First-principles data

Q: What does LDA give for rock-salt SnSe (Fm-3m) (-0.75% biaxial strain in the (001) plane)?
A: The strain-induced change in total energy is 2.153 meV atom⁻¹ and the average of the two in-plane principal stresses (tension taken as positive) is -1.367 GPa.

Task: estimate the PBE result for AlN (F-43m) (remark: doubtful).
Answer: hole effective mass (harmonic mean over directions) 0.661 mₑ

Task: estimate the r²SCAN result for Ag6InSn (Pmm2, orthorhombic) (+1% biaxial strain in the (100) plane).
Answer: d_max from Ag to its first coordination shell 3.113 Å

Task: estimate the r²SCAN result for Zr5CN4 (I4/m, tetragonal).
Answer: DOS near E_F (about ±0.2 eV) 0.289 states/eV per atom

Q: What does r2SCAN+D3(BJ) give for NbMoS4 (P-3m1, trigonal) (+0.8% biaxial strain in the (0001) plane)?
A: The cell parameter a is 3.276 Å, the lattice constant c is 24.36 Å, the density is 4.652 g cm⁻³, the nearest-neighbor distance averaged over all atoms is 2.441 Å, the shortest center-to-vertex distance in the S coordination polyhedron is 2.425 Å and the d_max from S to its first coordination shell is 2.459 Å.

Q: What does HSE06 give for NaLi2H3 (P-3m1) (+2% uniaxial strain along [11-20], other dimensions held)?
A: The calculated minimum direct band gap is 4.841 eV.

Task: estimate the r²SCAN result for Eu3In2O5F2 (I4/mmm).
Answer: formation energy per atom -2.71 eV/atom

Q: What does PBEsol give for Ag3In3AuSb (Pmm2, orthorhombic) (remark: doubtful: the k-mesh, or the interpolation on it, may be too coarse)?
A: The DOS near E_F (about ±0.2 eV) is 0.324 states/eV per atom.

Task: estimate the PBE result for δ′-NbN (+0.8% biaxial strain in the (0001) plane).
Answer: volume 10.8 Å³/atom
In experiments on unstrained NbN (P63/mmc), the volume is 10.55 Å³/atom (diffraction).

Task: estimate the r²SCAN result for In2AuCl3 (P-3m1, trigonal).
Answer: effective mass of electrons 0.32 mₑ

Task: estimate the PBEsol result for Ga2Al2P3Sb (Pm).
Answer: calculated electronic band gap 0.45 eV

Q: What does PBE+U give for Mn3PbSO8 (Fdd2, orthorhombic)?
A: The magnetization M is 0.00 μ_B/atom.

Task: estimate the WC result for Cu2AuCl3 (P-3m1, trigonal) (remark: doubtful).
Answer: DOS near E_F (about ±0.2 eV) 0.202 states/eV per atom

Task: estimate the PBE result for LuAlO3 (R32, rhombohedral) (on the lattice of ScAlO3).
Answer: effective mass of electrons 0.46 mₑ

Task: estimate the LDA result for Ni3Sn2Sb2 (C2/m) (+1.5% uniaxial strain along [001]).
Answer: volume 17.4 Å³/atom

Q: What does PBE give for Pd3NiGe2Si2 (Pm, monoclinic) (-0.75% uniaxial strain along [100])?
A: The DOS near E_F (about ±0.2 eV) is 0.321 states/eV per atom, the strain-induced change in total energy is 0.467 meV atom⁻¹ and the applied uniaxial stress (σ > 0 for tension) is -1.197 GPa.